How well do first-principles methods describe ErAsTe (Pnma)?

Volume. Measurements give 24.27 Å³/atom (153 K, diffraction). Calculations give 24.33 Å³/atom with r²SCAN+rVV10, 24.73 Å³/atom with DFT (r2SCAN), 23.95 Å³/atom with vdW-DF-cx and 24.43 Å³/atom with rev-vdW-DF2.